monoclinic ordered Ga2Te0.5S1.5Se (space group Cm, No. 8) | HSE | atomic volume: 27.5 Å^3/atom
MoCuZn (space group P4mm) | r²SCAN+SOC | atomic volume: 13.6 Å^3/atom
tetragonal barium radium telluride BaRaTe6 (space group P-4, No. 81) | PET-MAD-S 1.6 (machine-learned potential) | atomic volume: 37.4 Å^3/atom
monoclinic InNaSTe (space group Cc, No. 9) | GGA-PBEsol | atomic volume: 31.2 Å^3/atom
rhombohedral AgNaC2N2 (space group R-3m, No. 166) | GAM | atomic volume: 19.2 Å^3/atom; vs lab value: AgNaC2N2 (C2/c): volume = 17.61 Å³/atom (diffraction)
trigonal indium gallium nitride In2GaN3 (space group P-3m1, No. 164), under biaxial strain of -1% in the (0001) plane | PET-OMat-S+D3(BJ) (machine-learned potential) | atomic volume: 11.5 Å^3/atom
zinc-blende Si0.5Ge0.5 (space group F-43m, No. 216) | GGA-PBEsol | atomic volume: 21.2 Å^3/atom
cubic magnesium zirconium nitride MgZr3N (space group Pm-3m, No. 221) | r²SCAN | atomic volume: 18.5 Å^3/atom
cubic intermetallic TiTaMoIr (space group F-43m, No. 216) | rMS-RPBEl | atomic volume: 15.6 Å^3/atom
Zn2GeSiN4 (space group I-4) | DFT-LDA | atomic volume: 10.4 Å^3/atom
cubic intermetallic NiRh3Al8 (space group Pm-3m, No. 221) | PET-OMat-S (machine-learned potential) | atomic volume: 16.5 Å^3/atom
cubic cesium potassium iridium oxide Cs2KIrO6 (space group Fm-3m, No. 225) | GGA-PBEsol | atomic volume: 17.8 Å^3/atom
Hf3RuIn2 (space group P4/mmm) | vdW-DF2 | atomic volume: 21.9 Å^3/atom
rhombohedral cesium sodium cerium chloride CsNa2CeCl6 (space group R3, No. 146) | PBE0 | atomic volume: 31.6 Å^3/atom
monoclinic ordered In0.5Ga0.5P0.5Sb0.5 (space group P21/m, No. 11) | GGA-PBEsol | atomic volume: 22.6 Å^3/atom
tetragonal intermetallic Ni3CuAl4 (space group P4/mmm, No. 123) | SevenNet-0 (machine-learned potential) | atomic volume: 12.4 Å^3/atom
TaSbO5 (space group P4/n) | r²SCAN+D3(BJ) | atomic volume: 13.2 Å^3/atom
cubic dicalcium silicide (space group Fm-3m, No. 225) | DFT-LDA | atomic volume: 28.6 Å^3/atom
trigonal ordered Zn0.5Cd0.5Se (space group P3m1, No. 156), 3:3 superlattice | PET-OMAD-S+D3(BJ) (machine-learned potential) | atomic volume: 24.4 Å^3/atom
tetragonal lanthanum rhodium zinc boride LaRh2Zn2B (space group P4/mmm, No. 123) | HSE12s | atomic volume: 16.4 Å^3/atom
cubic titanium rhodium arsenide TiRhAs (space group F-43m, No. 216) | SCAN+rVV10 | atomic volume: 16.4 Å^3/atom; vs lab value: TiRhAs (Pnma): volume = 14.88 Å³/atom (diffraction)
hexagonal scandium gold germanide ScAuGe (space group P63mc, No. 186) | DFT-LDA | atomic volume: 17.8 Å^3/atom; vs lab value: volume = 18.34 Å³/atom (diffraction)
Sc2ZnC (space group P63/mmc) | r²SCAN | atomic volume: 17.3 Å^3/atom
orthorhombic ordered BeHgS0.5Te1.5 (space group Pmm2, No. 25), under biaxial strain of -2% in the (001) plane | PET-OMAD-S+D3(BJ) (machine-learned potential) | atomic volume: 24.2 Å^3/atom